Simulation summary

compound & space group & system & experimental value & theory & remark & result \\
\hline
Hg2CuTi-type Ti$_{2}$CoGa & - & - & - & DFT (r2SCAN) & doubtful; without LO-TO splitting & highest Γ-point phonon frequency 286 1/cm \\
hafnon (hafnium silicate) & - & (001) in-plane biaxial strain of -1.5% & unstrained HfSiO4 (I41/amd): thermal conductivity = 13.3 W/(m K) (polycrystal, 97.6% dense, 303 K, laser flash and hot disk), thermal conductivity = 11 W/(m K) (polycrystal, 295 K) & DFT (r2SCAN) & - & softest optical mode frequency at q = 0 (negative if unstable) 125.6 1/cm; lattice thermal conductivity (κ$_{xx}$ + κ$_{yy}$ + κ$_{zz}$)/3 at 300 K 21.59 W/m-K; in-plane (⊥ c) lattice thermal conductivity at 300 K 21.56 W/m-K; lattice contribution to the c-axis thermal conductivity at 300 K 21.66 W/m-K; isotopically pure lattice thermal conductivity κ$_{pure}$ at 300 K, averaged over x, y and z 21.74 W/m-K \\
Ca4 Fe1 N2 Ni1 Pt2 & I4/mmm, #139 & (001) in-plane biaxial strain of +0.8% & - & MACE-MPA-0 (machine-learned potential) & without LO-TO splitting & highest Γ-point phonon frequency 775 1/cm \\
Zr4C2SSe & P-6m2 & - & - & DFT-LDA & - & enthalpy of formation -1.45 eV/atom \\
Ge1 O4 Ti1 & P2$_{1}$/c, #14 & - & - & DFT (r2SCAN) & - & energy relative to the I$\bar{4}$m2 phase -13.33 meV/atom \\
Mg3ScAg4 & P4/mmm & - & - & DFT (PBEsol) & - & near-Fermi-level density of states (DOS, window half-width ≈ 0.2 eV) 0.471 states/eV per atom \\
Br5 Li3 Tl2 & C2/m, #12 & (001) in-plane biaxial strain of +1% & - & DFT (r2SCAN) & - & largest Br–ligand distance in the first coordination shell 2.871 angstrom; ε$_{⊥}$ (normal to the (001) plane) -0.859 % \\
MgScRh & P-62m & - & - & PBEsol+DMFT & - & maximum long-time d-shell magnetic moment in the paramagnetic phase 0.022 μB; largest instantaneous d-shell magnetic moment 1.075 μB; quasiparticle mass enhancement 1.021 \\
Ca1 La1 N1 S1 & R3m, #160 & - & - & DFT (r2SCAN) & - & cell volume per atom 20.8 A^3/atom \\
Fe10 Mn1 V1 & C2/m, #12 & - & - & DFT (r2SCAN) & doubtful & magnetic moment 2.21 Bohr magnetons per atom \\
TiHf4AlC2 & P-6m2 & - & - & DFT (r2SCAN) & - & crystal density 10.12 g/cm^3; average nearest-neighbor distance 2.451 angstrom; lattice parameter along the a axis 3.232 angstrom; lattice parameter c 14.74 angstrom; average distance from the Hf site to its 3 nearest neighbors 2.267 angstrom \\
I1 Mg1 O6 Tl1 & P312, #149 & at 12 GPa & - & DFT (PBEsol) & without LO-TO splitting & highest Γ-point phonon frequency 741 1/cm \\
β-NaFeO2-type magnesium silicon nitride & - & - & a = 5.271, b = 6.469, c = 4.984 Å (10 K, time-of-flight neutron powder diffraction, on the paper's own axes), density = 3.12 g/cm³ (X-ray density, X-ray powder diffraction) & DFT (r2SCAN) & - & lattice parameter along the a axis 5.272 angstrom; unit cell dimension b 6.453 angstrom; lattice parameter c 4.985 angstrom; crystal density 3.149 g/cm^3; average nearest-neighbor distance 1.822 angstrom; shortest bond length from N to its first coordination sphere 1.732 angstrom \\
Ge7 Si4 Sn1 & P1, #1 & (001) in-plane biaxial strain of -0.8% & - & DFT (PBEsol) & - & E$_{strained}$ − E$_{unstrained}$ 1.605 meV/atom; mean in-plane stress (negative in compression) -1.438 GPa \\
Ge3 Se3 Sn1 Te1 & Pm, #6 & (001) in-plane biaxial strain of -2.4% & - & r2SCAN+rVV10 & - & softest optical mode frequency at q = 0 (negative if unstable) 32.80 1/cm \\
Mn4 Nb1 Pb1 & F$\bar{4}$3m, #216 & - & - & DFT (PBEsol) & - & magnetic moment 0.63 Bohr magnetons per atom \\